Calculated properties

PBEsol predicts that monoclinic Sn2GeSi3N8 in Pm ((001) in-plane biaxial strain of +1%) has a direction-averaged hole mass mh (harmonic mean) of 1.464 m_0.
r²SCAN gives tetragonal Hf4ZrN5 in I4/mmm a N(E) within ~0.2 eV of EF of 0.289 states/eV per atom.
PBE gives antifluorite Li2S in Fm-3m a lowest optical-branch frequency at the BZ center (negative for an imaginary mode) of 321.2 1/cm, a mean high-frequency relative permittivity of 3.887, a zero-frequency electronic refractive index (directional average) of 1.972 and a birefringence Δn (ne − no) of 0.000.
r²SCAN predicts that monoclinic HfZrCN in Cm (+3% (010) biaxial strain, out-of-plane dimension fixed) has a mean nearest-neighbour distance of 2.324 Å, a shortest center-to-vertex distance in the Zr coordination polyhedron of 2.320 Å and a longest Zr bond length in the first coordination shell of 2.415 Å.
PBEsol+SOC predicts that an isolated sheet of WSeTe (+1.2% in-plane biaxial strain) has a theoretical smallest direct gap of 0.863 eV.
PBEsol predicts that tetragonal MoTiCa2O6 in P4/mmm has a cell volume per atom of 11.7 Å³ per atom.
LDA predicts that CoNiSi4 in R-3m has a N(E) within ~0.2 eV of EF of 0.175 states/eV per atom.
PBEsol gives trigonal PtPdSbP in P3m1 a theoretical density of 10.45 g/cm3, a mean nearest-neighbour distance of 2.580 Å, a lattice parameter a of 3.838 Å, a lattice parameter c of 5.660 Å and an average distance from the P site to its 6 nearest neighbors of 2.587 Å.
PBEsol gives an isolated sheet of GaInS2 (+1% in-plane biaxial strain) (remark: without LO-TO splitting) a highest Γ-point phonon frequency of 326 1/cm.
PBE gives hexagonal NbZrN2 in P-6m2 ((0001) in-plane biaxial strain of +1%) a theoretical band-gap energy of 0.00 eV.
PBE predicts that rhombohedral SnSrS3 in R3m (at a pressure of 3 GPa) has a theoretical smallest direct gap of 0.736 eV.
PBE+D3(BJ) gives orthorhombic Al2AsSb in Pmn21 (uniaxial ε_[010] = -4.5%, ε⊥ = 0) a conduction-band effective mass of 0.33 m_0.
WC predicts that a sheet of NbWTe4 has an electron work function of 4.95 eV.
SevenNet-l3i5 (machine-learned potential) gives orthorhombic NiCo5HfGe6 in Cmm2 a cell volume per atom of 13.3 Å³ per atom.
SevenNet-0 (machine-learned potential) predicts that tetragonal Ti2SnBaO6 in P4/mmm has a cell volume per atom of 12.7 Å³ per atom.
SevenNet-l3i5 (machine-learned potential) gives marcasite-type RuAs2 in Pnnm (+0.75% uniaxial strain along [010]) a cell volume per atom of 17.3 Å³ per atom. In experiments on unstrained RuAs2 (Pnnm), the volume is 16.61 Å³/atom (diffraction).
LDA predicts that rhombohedral Zn5Hg2S6Se in R3m has a cell volume per atom of 20.7 Å³ per atom.
PBEsol gives rhombohedral Zn2Cd2HgS5 in R3m ((0001) in-plane biaxial strain of +3%) a cell volume per atom of 23.7 Å³ per atom.
r²SCAN predicts that monoclinic CuSbCl4 in P2/m (at the lattice parameters of CuSbBr4) has a theoretical band-gap energy of 0.78 eV.
LDA gives trigonal SnSi2CGe2 in P3m1 (at a pressure of 8 GPa) a cell volume per atom of 16.0 Å³ per atom.
vdW-DF predicts that vacancy-ordered double perovskite cesium tellurium iodide has a theoretical smallest direct gap of 1.630 eV.
EAM (force field) gives hexagonal AuMg3 in P63/mmc ((0001) in-plane biaxial strain of +1.6%) an E_strain of 4.142 meV per atom and an average in-plane normal stress (+ tensile, − compressive) of 1.753 GPa.
r²SCAN predicts that xenotime-type lanthanum phosphate has a cell volume per atom of 13.8 Å³ per atom. When LaPO4 (P21/c) is measured, the volume is 12.74 Å³/atom (diffraction).
LDA predicts that tetragonal V4TiSi3 in I4/mcm (+2.4% (001) biaxial strain, out-of-plane dimension fixed) has an E_strain of 22.18 meV per atom and an average in-plane normal stress (+ tensile, − compressive) of 11.07 GPa.